Computed values

orthorhombic BiSbSe3 (Pnma), Sn substituting for Bi, 12.5% Sn
functional: r2SCAN+D3(BJ)
lattice constant a: 11.95 Å
lattice constant b: 4.048 Å
lattice constant c: 11.49 Å
mean distance from the doped site to its 7 nearest neighbours: 3.045 Å
change in volume per atom: -0.346 %

Al5InAs6 (Cm), (010) surface, 12.2 Å film
functional: HSE06
electron affinity: 4.10 eV

B3 ZnO
functional: PBEsol
volume: 11.8 Å³/atom
experiment: ZnO (P63mc): volume 11.90 Å³/atom (298 K, diffraction)

Co (Fm-3m), Ni substituting for Co, 12.5% Ni
functional: PBE
density of states within about 0.4 eV of the Fermi level: 1.098 states/eV per atom
spin polarisation near the Fermi level: -63.24 %
net spin moment of the cell: 12.04 μB
largest spin moment on one atom: 1.693 μB

theta-Al2O3 (001) (C2/m), film thickness 10.9 Å
functional: SevenNet-0 (machine-learned potential)
surface energy: 1.32 J/m2
experiment: Al2O3 (phase not stated): mean surface energy 0.905 J/m² (face)

Ga3AlAs4 (P3m1), (11-20) surface, 4.0 Å film
functional: WC
ionization energy: 5.53 eV

cubic Cu2 Na1 (Fd-3m), sodium-site lead (PbNa), site fraction 1/8
functional: r2SCAN
remark: doubtful
substitution energy: -0.16 eV

GeSi4C (Imm2), (010) surface, 5.5 Å film
functional: PBEsol
density of states within about 0.2 eV of the Fermi level: 0.324 states/eV per atom